According to PBEsol, orthorhombic SnGeSi2O8 (Immm) has a polycrystalline transverse sound velocity of 5.014 km s⁻¹ and a Debye temperature from elastic constants of 788.9 K.
According to EAM (force field), cubic AgCu2Al (F-43m) has a c11 of 76.22 GPa, a c12 of 108.1 GPa and a c44 of 39.73 GPa.
At the r²SCAN+rVV10 level, gray As (R-3m) (at 2 GPa, started as R-3m) (remark: doubtful: it includes the strain energy of another functional's geometry) shows a ΔH relative to Cmce of -36.23 meV per atom.
At the PET-OMAD-S (machine-learned potential) level, trigonal CdZn3S3Te (P3m1) shows a Hill shear modulus of 24.23 GPa, a Hill-averaged Young's modulus of 64.27 GPa, a c11 of 95.42 GPa, a c12 of 47.17 GPa, a c13 of 37.06 GPa and a c33 of 123.0 GPa.
At the optB88-vdW level, L11 PtCu shows a N(E) within ~0.2 eV of EF of 0.417 states/eV per atom and a mean magnitude of the group velocity on the Fermi surface of 7.548 10⁵ m/s.
In experiments on unstrained TiAl (P4/mmm), the band gap is 0 eV (metallic, no gap). At the LDA level, tetragonal TiAl (P4/nmm) (-1.5% uniaxial strain along [100]) shows a theoretical electronic band gap of 0.0 eV.
At the PBEsol level, cubic LaCrO3 (on the lattice of LaVO3) shows a mean nearest-neighbor separation of 2.080 Å and a mean distance between the chromium site and the 6 closest atoms of 1.921 Å.
At the PBE0@PBE level, rhombohedral Li7Ag2N3 (R-3m) (+5.4% shear strain between [1-100] and [0001]) shows a theoretical electronic band gap of 2.2 eV.
At the LDA level, brannerite-type ZnV2O6 (-2.4% uniaxial strain along [010]) (remark: doubtful) shows an electron effective mass of 2.00 m₀.
At the LDA level, tetragonal Ca2SnGeF8 (P4mm) (on the lattice of Sr2SnGeF8) shows a theoretical electronic band gap of 3.9 eV.
Measurements on unstrained TiO2 (anatase, I41/amd) find an electron mass of 1 m_e (approximate). According to GFN1-xTB (tight binding), TiO2-II (Pbcn) (-3% uniaxial strain along [010]) (remark: doubtful) has an electron effective mass of 3.12 m₀.
At the r2SCAN level, orthorhombic Ta3CN2 (Amm2) (+2.25% uniaxial strain along [010]) shows a N(E) within ~0.4 eV of EF of 0.212 states/eV per atom.